Computed values

Calculations on MgTb4Co [F-43m] with PBE yield a lattice constant a of 13.58 Å.

Calculations on orthorhombic Br₂Cs₄FH [#65] (-1.2% equibiaxial strain in (010)) with PBE yield a lattice constant a of 11.63 Å, a lattice parameter b of 12.55 Å, a c-axis lattice parameter of 4.124 Å, a density ρ of 3.924 g cm⁻³, a mean nearest-neighbour distance of 3.156 Å and a shortest center-to-vertex distance in the Cs coordination polyhedron of 2.916 Å.

With PBEsol, we obtain for Hf2SnGeO8 [Immm] (-1.2% uniaxial strain along [100]) a lattice constant a of 6.167 Å, a lattice parameter b of 6.691 Å, a c-axis lattice parameter of 6.717 Å, a density ρ of 8.103 g cm⁻³, a mean nearest-neighbour distance of 1.971 Å and a shortest center-to-vertex distance in the Hf coordination polyhedron of 2.033 Å.

With PBEsol, we obtain for CuPt-ordered In₀.₅Ga₀.₅Sb (under an applied pressure of 2 GPa) a lattice constant a of 4.408 Å, a c-axis lattice parameter of 21.67 Å, a density ρ of 5.850 g cm⁻³, a mean nearest-neighbour distance of 2.660 Å, a shortest center-to-vertex distance in the Sb coordination polyhedron of 2.614 Å and a longest Sb bond length in the first coordination shell of 2.781 Å.

With PBEsol, we obtain for a two-dimensional (2D) nanosheet of GeSb₂Se₂Te₂ a lattice constant a of 4.064 Å, a mean nearest-neighbour distance of 2.845 Å, a thickness d from the bottommost to the topmost atom of 10.63 Å, a shortest center-to-vertex distance in the Te coordination polyhedron of 2.954 Å and a longest Te bond length in the first coordination shell of 3.126 Å.

With PBEsol, we obtain for ilmenite-type GeMnO₃ [#148] (+1% [0001] uniaxial strain) a lattice constant a of 5.008 Å, a c-axis lattice parameter of 14.52 Å, a density ρ of 5.545 g cm⁻³, a mean nearest-neighbour distance of 1.929 Å, a shortest center-to-vertex distance in the O coordination polyhedron of 1.892 Å and a longest O bond length in the first coordination shell of 2.078 Å. In experiments on GeMnO3 (ilmenite, R-3), a = 5.013 Å (high-pressure phase). In experiments on unstrained GeMnO3 (orthopyroxene (enstatite type), Pbca), the density is 4.777 g/cm³ (X-ray lattice constants).

Calculations on orthorhombic AuSb₂Sn₂ [#41] (+1% equibiaxial strain in (001)) with PBEsol yield a lattice constant a of 6.633 Å, a lattice parameter b of 12.19 Å, a c-axis lattice parameter of 6.337 Å, a density ρ of 8.791 g cm⁻³, a mean nearest-neighbour distance of 2.857 Å and a shortest center-to-vertex distance in the Au coordination polyhedron of 2.854 Å.

Calculations on SnSi4C2Ge3 [Cm] (+2% biaxial strain in the (001) plane) with r2SCAN yield a lattice constant a of 12.46 Å, a lattice parameter b of 3.733 Å, a c-axis lattice parameter of 9.005 Å, a density ρ of 4.356 g cm⁻³, a mean nearest-neighbour distance of 2.099 Å and a shortest center-to-vertex distance in the Si coordination polyhedron of 1.904 Å.

Calculations on monoclinic ordered MoS₁.₇₅Se₀.₂₅ [#8] (+0.5% [010] uniaxial strain) with r²SCAN+D3(BJ) yield a lattice constant a of 25.44 Å, a lattice parameter b of 3.201 Å, a c-axis lattice parameter of 5.507 Å, a density ρ of 5.212 g cm⁻³, a mean nearest-neighbour distance of 2.409 Å and a shortest center-to-vertex distance in the S coordination polyhedron of 2.390 Å.

Calculations on tetragonal AgAuMg₆ [#123] (ordered, space group P4/mmm, 67% unlike pairs) with PBEsol yield a lattice constant a of 4.276 Å, a c-axis lattice parameter of 8.371 Å, a density ρ of 4.890 g cm⁻³ and a mean nearest-neighbour distance of 2.984 Å.

Calculations on orthorhombic Al₄Mn₂NiZn [#47] with PBE yield a lattice constant a of 2.808 Å, a lattice parameter b of 5.613 Å, a c-axis lattice parameter of 6.777 Å, a density ρ of 5.315 g cm⁻³, a mean nearest-neighbour distance of 2.588 Å and a shortest center-to-vertex distance in the Mn coordination polyhedron of 2.565 Å.

Calculations on trigonal HfPtSe₂Te₂ [#156] with r²SCAN+rVV10 yield a lattice constant a of 3.860 Å, a c-axis lattice parameter of 12.19 Å, a density ρ of 8.309 g cm⁻³ and a mean nearest-neighbour distance of 2.666 Å.

Calculations on rhombohedral ordered In₀.₈Al₀.₂P [#160] with PBEsol yield a lattice constant a of 4.098 Å, a c-axis lattice parameter of 50.22 Å, a density ρ of 4.372 g cm⁻³ and a mean nearest-neighbour distance of 2.486 Å.

With r2SCAN, we obtain for monoclinic Ag₂PbS₄Sn [#12] a lattice constant a of 12.71 Å, a lattice parameter b of 3.898 Å, a c-axis lattice parameter of 6.941 Å, a density ρ of 6.601 g cm⁻³, a mean nearest-neighbour distance of 2.701 Å and an interaxial angle β in the conventional cell of 101.5 °.

Calculations on ψ-Au₃In₂ (-1% equibiaxial strain in (0001)) with PBE yield a lattice constant a of 4.648 Å, a c-axis lattice parameter of 5.810 Å, a density ρ of 12.53 g cm⁻³, a mean nearest-neighbour distance of 2.814 Å, a shortest center-to-vertex distance in the In coordination polyhedron of 2.792 Å and a longest In bond length in the first coordination shell of 3.377 Å. Experiment gives unstrained Au3In2 (P-3m1) a = 4.537, c = 5.659 Å (X-ray diffraction).

Calculations on trigonal GaIn₂S₂Se₂ [#156] (under an applied pressure of 2 GPa) with r²SCAN+D3(BJ) yield a lattice constant a of 3.927 Å, a c-axis lattice parameter of 12.78 Å, a density ρ of 5.074 g cm⁻³, a mean nearest-neighbour distance of 2.464 Å, a shortest center-to-vertex distance in the In coordination polyhedron of 2.505 Å and a longest In bond length in the first coordination shell of 2.766 Å.